Simulation summary

Q: What does r2SCAN give for Be2 Co1 Mn1 Ni3 Si1 (P4/nmm)?
A: The volume is 10.0 Å³/atom.

Q: What does r2SCAN give for W5Si2 (P4/nmm) (no spin)?
A: The volume is 14.8 Å³/atom.

Q: What does r2SCAN+rVV10 give for As2 Br2 Mg1 Sn3 (P3̄m1)?
A: The volume is 28.2 Å³/atom.

Q: What does r2SCAN give for Mg7Ga4 (P-6m2)?
A: The volume is 20.0 Å³/atom.

Q: What does r2SCAN give for Au?
A: The volume is 17.5 Å³/atom.
When it is measured, the volume is 16.88 Å³/atom (293 K, diffraction).

Q: What does r2SCAN+rVV10 give for Cr2 Ir1 Se5 (Cm)?
A: The volume is 19.6 Å³/atom.

Task: estimate the PBEsol result for Rh1 Ru3 (P6₃/mmc).
Answer: volume 13.4 Å³/atom

Q: What does r2SCAN give for Mo2 O5 Zr1 (C2/m)?
A: The volume is 12.8 Å³/atom.

Q: What does r2SCAN give for Fe4 Pd3 Pt9 (R3m)?
A: The volume is 14.6 Å³/atom.

Q: What does r2SCAN+rVV10 give for LaMoS3 (Pnma)?
A: The volume is 19.8 Å³/atom.

Q: What does r2SCAN give for Ir1 Lu1 O4 (Cmc2₁)?
A: The volume is 12.4 Å³/atom.

Task: estimate the r2SCAN result for Ca3 O5 Sr2 (P3̄m1).
Answer: volume 15.1 Å³/atom

Task: estimate the r2SCAN+rVV10 result for AgSc2O2(PO4) (P21).
Answer: volume 11.7 Å³/atom

Q: What does r2SCAN give for Fr1 Pt1 Sb2 Tl1 (Cmcm)?
A: The volume is 37.6 Å³/atom.

Q: What does PBEsol give for ScHf2Ni9 (R-3m)?
A: The volume is 12.4 Å³/atom.

Q: What does r2SCAN+U give for Co1 Cu2 O5 Sc1 (Cc)?
A: The volume is 11.2 Å³/atom.